According to WC, BaCd2P2 in No. 164 has a calculated minimum direct band gap of 0.615 eV. As measured, it has a band gap of 1.46 eV (powder, photoluminescence).